r²SCAN+rVV10 predicts that CuSeS3 (P1) has a formation energy from the elements of -0.01 eV/atom.

r2SCAN gives Sr4BiO7 (P21) a compression modulus of 87 GPa.

Experiment gives InBi (P4/nmm) a volume of 29.88 Å³/atom (diffraction). a learned potential, on a structure that the potential relaxed and DFT didn't gives InBi (Pm-3n) a V_MLIP (MLIP-relaxed geometry, not DFT-relaxed) of 46.42 A^3/atom, a formation energy from a machine-learning potential on its own relaxed structure without DFT relaxation of 0.190 eV/atom and an energy relative to competing phases from a machine-learning potential, on a geometry optimized with the potential but not with DFT of 204 meV/atom.

PET-OMat, harmonic, on a structure that the potential relaxed and DFT didn't gives CrRuTe3 (No. 31) a minimum optical mode frequency at Γ from a machine-learning force field (MLFF, imaginary modes negative) of 12 cm-1, an ω_max(Γ) (MLIP, no LO-TO splitting) of 221 cm-1, a MLIP-predicted frequency of the softest cell-doubling mode (negative for an unstable mode) of 5 cm-1, an imaginary soft-mode frequency from an ML potential (most negative value, 0 if none) of 0 cm-1, a MLIP maximum phonon frequency of 226 cm-1 and an average vibrational frequency calculated with a machine-learned force field of 140 cm-1.

r²SCAN+rVV10 gives CuSnP (No. 166) a formation energy from the elements of 0.01 eV/atom.

r2SCAN gives Cu4PdAl5O10 (R-3m) a volume per atom of 10.0 A^3/atom.

AFQMC on cohesion (with the RPA's size correction) gives LiBSe2O8 (No. 81) a cohesive energy from auxiliary-field quantum Monte Carlo of 4.15 eV/atom and a fraction of the cohesive energy due to electron correlation of 51 %.

SCAN predicts that La2MoO6 (No. 121) has a ρ of 5.28 g/cm3.

r2SCAN gives CaRuO5 (No. 14) a calculated direct band gap of 0.23 eV.

r2SCAN predicts that ZrMn2Be3 (No. 191) has a compression modulus of 110 GPa.

r2SCAN gives the V7Tc7Ni3Al4B14 (111) surface (No. 38) (no spin) a specific surface energy of 2.45 J/m².

r²SCAN+U gives Cr2VO6 (No. 8) a volume per atom of 9.7 A^3/atom.

r2SCAN predicts that YFeScCrN4 (No. 11) has a maximum local moment m_max of 3.28 μ_B, a μ0M of 0.00 T and a ferromagnetic stabilization energy relative to the lowest competing magnetic order of -208 meV per magnetic atom.

r²SCAN, harmonic predicts that LaCuAl3 (No. 107) has a lowest Γ-point optical phonon frequency (r2SCAN, negative if imaginary) of 111 cm-1, a maximum Γ-point phonon frequency ω_max (r²SCAN, no non-analytic term correction) of 327 cm-1, a DFT (r2SCAN) frequency of the lowest-lying period-doubling lattice mode (imaginary taken as negative) of 91 cm-1, a r2SCAN imaginary soft-mode frequency (most negative value, 0 if none) of 0 cm-1, an upper limit of the r2SCAN phonon spectrum of 335 cm-1 and a phonon DOS centroid (r2SCAN) of 202 cm-1.

r2SCAN predicts that BeNiCr2O5 (No. 55) has a calculated direct band gap of 2.35 eV.

r2SCAN gives Sr3ZrO5 (No. 62) a net spin moment of 0.00 μB per atom.